Computed values

| Compound | Symmetry | Case | experiment | Functional | Calculated QP gap at the G0W0 level [eV] |
|---|---|---|---|---|---|
| normal spinel MgGa₂O₄ | - | - | - | G₀W₀@r2SCAN | 6.04 |
| strontium zirconium oxide (Sr₂ZrO₄) | Pbam, orthorhombic | - | - | G₀W₀@r2SCAN | 5.74 |
| Sr₃(BO₃)₂ | R3̄c, rhombohedral | - | - | G₀W₀@r2SCAN | 7.51 |
| Ca-Mg-Bi compound CaMg₂Bi₂ | P3̄m1, trigonal | - | - | G₀W₀@r2SCAN | 1.48 |
| In2(CN2)3 | R-3c | - | - | G₀W₀@r2SCAN | 4.26 |
| MgZn3Se4 | I-42m | - | - | G₀W₀@r2SCAN | 3.20 |
| W3MoSe8 | P-6m2 | - | - | G₀W₀@r2SCAN | 1.40 |
| rhombohedral Al4C3 | R-3m | - | band gap 3.0 eV (approximate value) | G₀W₀@r2SCAN | 2.40 |
| zinc-blende ZnTe | - | - | band gap 2.3 eV (zincblende) | G₀W₀@r2SCAN | 2.65 |
| magnesium carbide (Mg₂C₃) | C2/m, monoclinic | - | - | G₀W₀@r2SCAN | 2.79 |
| Ca₁₁(CN₂)₂N₆ | P4₂/mnm, tetragonal | atoms: as cut | - | G₀W₀@r2SCAN | 1.97 |
| CdGa₄As₄Se | R3m, rhombohedral | - | - | G₀W₀@r2SCAN | 1.17 |
| scandium chloride (Sc₂Cl₃) | C2/m, monoclinic | - | - | G₀W₀@r2SCAN | 1.28 |
| CaC2-type BaO₂ | - | - | - | G₀W₀@r2SCAN | 4.73 |
| calcium tin oxide (CaSnO₃) | R3̄, rhombohedral | - | band gap 4.4 eV (powder, optical absorption) | G₀W₀@r2SCAN | 5.47 |
| Ga4SnSb2Te | I-42m | - | - | G₀W₀@r2SCAN | 0.73 |